Simulation summary

At the r2SCANh level, SnNi7B16O32 in C2 shows a band gap by r2SCANh of 1.64 eV.

At the r2SCANh level, Ni8TiSn7B16O48 in R-3 shows a band gap by r2SCANh of 3.80 eV.

According to r2SCANh, MnSr2Ge2OS6 in P-421m has a band gap by r2SCANh of 3.30 eV and an excess of the least direct gap over the band gap by r2SCANh of 0.00 eV. In experiments on it, the band gap is 3.51 eV (optical).